Simulation summary

Nb4VSi3 (I4/mcm); r2SCAN; volume per atom 15.3 Å^3/atom
Hf3AuN (Pm-3m); PBE; volume per atom 17.2 Å^3/atom
K2BeSnTe4 (I-42m), no spin; r2SCAN; volume per atom 32.8 Å^3/atom
NiMnAl2O6 (R-3); r²SCAN+U; volume per atom 9.0 Å^3/atom
CsIOCl₂ (#32); r²SCAN+rVV10; volume per atom 29.9 Å^3/atom
ScPtSi (#187); r2SCAN; volume per atom 16.6 Å^3/atom
BeSO₄ (#82); HSE06; volume per atom 12.0 Å^3/atom [experiment: volume 11.59 Å³/atom (diffraction)]
Mo₂S₃ (#11); r²SCAN+D4; volume per atom 16.5 Å^3/atom [experiment: volume 16.48 Å³/atom (diffraction)]
Ac₂MgSe₄ (#62); HSE06; volume per atom 34.7 Å^3/atom
UCuPO (P4/nmm); r2SCAN; volume per atom 14.8 Å^3/atom [experiment: volume 14.70 Å³/atom (153 K, diffraction)]
LuPt2 (P63/mmc); PBE; volume per atom 18.4 Å^3/atom
L12 NbZn₃; r2SCAN; volume per atom 14.8 Å^3/atom [experiment: volume 15.22 Å³/atom (diffraction)]
Eu₃GaO₆ (#36); r2SCAN; volume per atom 14.1 Å^3/atom [experiment: volume 14.07 Å³/atom (diffraction)]
Sr₃CrRuO₇ (#107); r2SCAN; volume per atom 12.8 Å^3/atom
Tl₃Be₂Br₁₁ (#150); r²SCAN+rVV10; volume per atom 28.8 Å^3/atom
YBeC₂ (#55); r2SCAN; volume per atom 10.8 Å^3/atom
NaTiO₂F (#62); r2SCAN; volume per atom 11.1 Å^3/atom
Eu₂Hf₂O₇ (#115); r2SCAN; volume per atom 13.7 Å^3/atom
LiLa2BiO6 (P21/c); PBE; volume per atom 14.2 Å^3/atom
Li₁₅Mn₇SbO₂₄ (#5); r²SCAN+U; volume per atom 8.6 Å^3/atom
CrO₂F₂ (#14); r²SCAN+rVV10; volume per atom 12.2 Å^3/atom [experiment: volume 12.49 Å³/atom (153 K, diffraction)]
GeO (#129); HSE06; volume per atom 14.3 Å^3/atom
BaGa₂SiTe₆ (#1); HSEsol; volume per atom 32.7 Å^3/atom
anti-Ruddlesden-Popper Ba₄Sb₂O (#139); HSE06; volume per atom 36.3 Å^3/atom [experiment: volume 33.55 Å³/atom (diffraction)]
LaSeCl (#194); HSEsol; volume per atom 24.2 Å^3/atom
LiSn (#88); r2SCAN; volume per atom 23.0 Å^3/atom [experiment: LiSn (P2/m): volume 20.53 Å³/atom (diffraction)]
Fe₂VO₄ (#10); r2SCAN; volume per atom 10.2 Å^3/atom
Ba2Pt9Ag2Cd6 (R-3m); r2SCAN; volume per atom 19.7 Å^3/atom
La₃CdAlS₇ (#173); r²SCANh; volume per atom 23.5 Å^3/atom
Na₂Cu₂TeO₆ (#12); PBE; volume per atom 13.0 Å^3/atom [experiment: volume 12.23 Å³/atom (200 K, diffraction)]
GaSi₈P (#160); r2SCAN; volume per atom 20.2 Å^3/atom
BaMgI₄ (#88); r²SCAN+rVV10; volume per atom 41.9 Å^3/atom